DFT results

* Ti2CoNi2Si4 [P-3m1]: PBEsol energy of formation -0.61 eV/atom
* FeB-type HfSi: LDA volume 16.4 Å³/atom; vs experiment: volume 16.97 Å³/atom (diffraction)
* VCd3 [Pm-3m], -1.5% uniaxial strain along [110]: AM05 (remark: not the ground state) volume 18.4 Å³/atom
* As₂Cs₄KRb [No. 187]: HSE06 computed band gap 0.48 eV